Simulation summary

Ba2ZrSnS6 (P4/mmm) by SCAN (remark: doubtful: it includes the strain energy of another functional's geometry) => formation energy from the elements -1.61 eV per atom
YSc5N6 (C2/m) by PET-OMat-S (machine-learned potential) => V/N 12.1 Å³/atom
Ga3PAsSb (P3m1) by DFT (LDA) (remark: doubtful) => arithmetic mean of the Voigt and Reuss shear moduli 39.02 GPa, E_VRH 98.57 GPa, elastic modulus C11 123.2 GPa, elastic modulus C12 47.99 GPa, elastic modulus C13 34.06 GPa, elastic modulus C33 145.2 GPa
zinc-blende ZnTe, (001) in-plane biaxial strain of +2.4% by BLYP+D3 => lowest q = 0 optical phonon frequency ν_opt (minus sign if imaginary) 171.0 cm⁻¹
Sr2FeVO6 (P4/mmm) by DFT (LDA) => net magnetic moment μ 0.30 Bohr magnetons per atom
TlAlPAs (R3m) by PET-OMat-S (machine-learned potential) (remark: without LO-TO splitting) => highest phonon wavenumber at q = 0 (without LO–TO splitting) 356 cm⁻¹
TiSiO4 (titanium orthosilicate) (Cmmm), under biaxial strain of -2.25% in the (010) plane, other dimensions fixed by rigid-ion Morse (force field) => strain energy 22.84 meV atom⁻¹, mean in-plane normal stress in the tension-positive convention -18.34 GPa
GeBiSbTe4 (R3m) by DFT (LDA) => formation energy from the elements -0.13 eV per atom
Li2NiCuO4 (P2/m) by DFT (PBEsol) => formation energy from the elements -1.28 eV per atom
ScInYN3 (P-3m1), under biaxial strain of +1.5% in the (0001) plane, other dimensions fixed by DFT (PBE) => effective mass of electrons 0.36 mₑ
MnBi2Se2Te2 (R3m), (0001) in-plane biaxial strain of +2% by r²SCAN+rVV10 => net magnetic moment μ 0.71 Bohr magnetons per atom
HfVSiGe (Pmm2), +2.4% biaxial strain in the (001) plane by DFT (PBEsol) => V/N 16.1 Å³/atom
ZrTi2NbN4 (P2/m) by DFT (PBEsol) => a-axis lattice constant 5.302 Å, b 3.061 Å, cell length c 5.339 Å, density ρ 6.818 g cm⁻³, average nearest-neighbor distance 2.142 Å, angle β between the conventional lattice vectors a and c 109.3 deg
WSSe, two-dimensional (2D) nanosheet, under an in-plane biaxial strain of +3.2% by DFT (PBEsol) => direction-averaged hole mass m_h (harmonic mean) 1.556 mₑ, strain energy 29.61 meV atom⁻¹, average in-plane stress (tensile positive) 4.625 N/m
Li3In (Fm-3m) by PBE+D3 => calculated band gap 0.00 eV
Zr (zirconium) (Ibam) by AM05 => mean density of states in a window of roughly ±0.2 eV centred on E_F 1.085 states/eV per atom
Ge4S2SeTe (Cm), under uniaxial strain of -1.5% in the [001] direction by PET-OMAD-S (machine-learned potential) => V/N 22.0 Å³/atom
MoRu4 (P-6m2), (0001) in-plane biaxial strain of -2% by DFT (PBEsol) => mean density of states in a window of roughly ±0.2 eV centred on E_F 0.920 states/eV per atom, strain energy 24.50 meV atom⁻¹, mean in-plane normal stress in the tension-positive convention -14.61 GPa
Al4PAs2Sb (Pmm2) by PET-OMAD-S (machine-learned potential) (remark: without LO-TO splitting) => highest phonon wavenumber at q = 0 (without LO–TO splitting) 409 cm⁻¹
Cd3Y2In3 (P-6m2) by PW91 => formation energy from the elements -0.12 eV per atom
Ga2TeSe (P-3m1), under uniaxial strain of -3.6% in the [0001] direction by PBE+D3(BJ) (remark: without LO-TO splitting) => highest phonon wavenumber at q = 0 (without LO–TO splitting) 297 cm⁻¹
BaCuGaP2 (I-4m2), +0.5% uniaxial strain along [100] by DFT (PBE) (remark: doubtful) => mean density of states in a window of roughly ±0.2 eV centred on E_F 0.104 states/eV per atom
SrCaFeNbO6 (F-43m) by DFT (PBEsol) => mean density of states in a window of roughly ±0.2 eV centred on E_F 0.368 states/eV per atom, spin polarisation of the electronic states near the Fermi level -99.98 %, maximum site-projected spin moment 0.924 μB
calcite-type VBO3 (R-3c), spins ferromagnetic by DFT (PBE) => a-axis lattice constant 4.647 Å, cell length c 14.70 Å, density ρ 3.978 g cm⁻³, average nearest-neighbor distance 1.519 Å [measured: VBO3 (R-3c): a = 4.573, c = 14.32 Å (diffraction)]